| Crystal | Space group | System | Method | Remark | Result | measured |
|---|---|---|---|---|---|---|
| CrN2V | Pmm2 | fixed NbCrN2 cell | GGA-PBEsol | - | ⟨dNN⟩ 2.115 Å; mean distance d_avg of the 6 nearest atoms from the V site 2.117 Å | - |
| Al2AsGaP2 | Imm2 | sheared by +4.5% between the [001] and [100] axes | GGA-PBE | - | strain-induced change in total energy 7.891 meV atom⁻¹; shear stress τ 2.565 GPa | - |
| AuGaSeTe | R3m | under biaxial strain of +1% in the (0001) plane, other dimensions fixed | SevenNet-0 (machine-learned potential) | - | strain-induced change in total energy 2.050 meV atom⁻¹; half-trace of the in-plane stress tensor (compression negative) 1.111 GPa | - |
| MnPb4S2Te3 | C2/m | under biaxial strain of +3% in the (001) plane, other dimensions fixed | GGA-PBEsol | - | ⟨dNN⟩ 2.800 Å; shortest Mn nearest-neighbour distance 2.537 Å; distance from manganese to the furthest atom in its first coordination sphere 3.163 Å | - |
| GaIn2P3 | P3m1 | - | GGA-PBEsol | - | volume per atom 24 Å^3/atom | - |
| SnGe3SSe3 | Pm | at 4 GPa | rev-vdW-DF2 | doubtful: the gap is so narrow that the bands may be inverted | electron effective mass 0.17 m_e | - |
| V8CN | P4/mmm | at 6 GPa | GGA-PBE | - | volume strain εV -2.562 % | - |
| CNTi2 | Pmm2 | - | PET-OMat-S (machine-learned potential) | - | volume per atom 10 Å^3/atom | - |
| ordered Cd0.25Hg0.25Zn0.5Se | P3m1 | - | Stillinger-Weber (force field) | - | shear modulus (VRH average) 26.55 GPa; polycrystalline Young's modulus (Hill) 69.37 GPa; C11 106.3 GPa; C12 45.22 GPa; C13 36.84 GPa; C33 90.75 GPa | - |
| cristobalite-type boron arsenate | - | - | GGA-PBEsol | - | shear modulus (VRH average) 40.68 GPa; polycrystalline Young's modulus (Hill) 96.77 GPa; C11 113.3 GPa; C12 -11.97 GPa; C13 44.18 GPa | - |
| AgCsO | I4/mmm | - | GGA-PBEsol | - | calculated lowest direct bandgap 1.417 eV | - |
| ordered Ga0.25Al0.75N | P-4m2 | - | GGA-PBEsol | - | calculated bandgap energy 3.1 eV | Ga0.25Al0.75N (alloy, wurtzite, P63mc): band gap 5.25 eV (film, 300 K, deep-UV photoluminescence) |
| ordered PtNiGe0.5Si1.5 | Pm | - | SCAN | doubtful: it includes the strain energy of another functional's geometry | E_f -0.6 eV per atom | - |
| ordered VW0.5Mo0.5S4 | P-6m2 | uniaxially strained by +1% along [1-100] | PBE+D3(BJ) | - | mean transverse strain ε_trans -0.178 % | - |
| CdI2 | R-3m | - | PBE+D3(BJ) | - | calculated lowest direct bandgap 2.104 eV | CdI2 (P63mc): smallest direct gap 3.8 eV (at an unstated temperature, by optical reflectivity, on a single crystal) |
| GeSi4C | P3m1 | +1% biaxial strain in the (0001) plane | vdW-DF-cx | - | average DOS within approximately ±0.2 eV of the Fermi level 0.125 states/eV per atom | - |
| TaVS2Se2 | P3m1 | on the lattice of TaMoS2Se2 | LDA | - | magnetic moment per atom 0.1 μ_B/atom | - |
| C2TaTi | P4/mmm | - | PET-OMat-S (machine-learned potential) | without LO-TO splitting | maximum zone-center phonon frequency (no LO-TO splitting) 622 cm^-1 | - |
| ordered Ge0.75Sn0.25 | P3m1 | - | PET-OMAD-S (machine-learned potential) | without LO-TO splitting | maximum zone-center phonon frequency (no LO-TO splitting) 262 cm^-1 | - |
| NbSe2Te2W | P3m1 | - | LDA | doubtful: it includes the strain energy of another functional's geometry | E_f -0.5 eV per atom | - |
| AgCoO4 | Amm2 | - | SevenNet-0 (machine-learned potential) | doubtful: it relaxed to a cell whose proportions differ from the given one's by over 8%; without LO-TO splitting | maximum zone-center phonon frequency (no LO-TO splitting) 499 cm^-1 | - |
| ScNbO4 (scandium niobate) | Cmmm | sheared by +3.6% between the [100] and [001] axes | GGA-PBE | - | electron effective mass 0.84 m_e | - |
| Cu2FeO3 | Pc | - | PBE+U | - | magnetic moment per atom 0.1 μ_B/atom | - |
| FS3ScSr2 | I4mm | under 1.5 GPa pressure | GGA-PBE | - | a-axis length 4.955 Å; lattice constant c 13.69 Å; theoretical density 3.314 g/cm^3; ⟨dNN⟩ 2.434 Å; shortest F nearest-neighbour distance 2.199 Å; distance from fluorine to the furthest atom in its first coordination sphere 2.421 Å | - |
| Al3AsP2 | Imm2 | - | r²SCAN | - | E_f -0.7 eV per atom | - |
| Br3I3Rb2S | R3m | sheared by +3% between the [0001] and [1-100] axes | LDA | doubtful | orientationally averaged effective hole mass (harmonic average) 0.756 m_e | - |
| Ba2LaO6Ta | C2/m | - | GGA-PBEsol | - | theoretical density 7.173 g/cm^3; ⟨dNN⟩ 2.178 Å; a-axis length 10.49 Å; unit-cell edge length b 6.063 Å; lattice constant c 6.148 Å; cell angle beta (conventional cell) 125.1 degrees | - |
| ordered TiPtGe0.5Si0.5 | Pmn2_1 | uniaxially strained by -1% along [010] | r²SCAN | - | distance from titanium to the furthest atom in its first coordination sphere 3.378 Å; mean transverse strain ε_trans 0.298 % | - |
| AlPt | Pm-3m | fixed NiAl cell | GGA-PBE | - | ⟨dNN⟩ 2.505 Å; mean distance d_avg of the 8 nearest atoms from the Pt site 2.505 Å | - |
| LiF (lithium fluoride) | Fm-3m | - | r2SCAN+D3(BJ) | - | E_f -3.2 eV per atom | formation enthalpy -146.3 kcal/mol (rock-salt) |
| ordered Sn0.1Ge0.9 | Imm2 | uniaxially strained by +1.5% along [100] | GFN1-xTB (tight binding) | - | volume per atom 25 Å^3/atom | - |
| trigonal selenium | - | under biaxial strain of -3.6% in the (10-10) plane, other dimensions fixed | PET-OMat-S+D3(BJ) (machine-learned potential) | - | strain-induced change in total energy 15.93 meV atom⁻¹; half-trace of the in-plane stress tensor (compression negative) -2.984 GPa | - |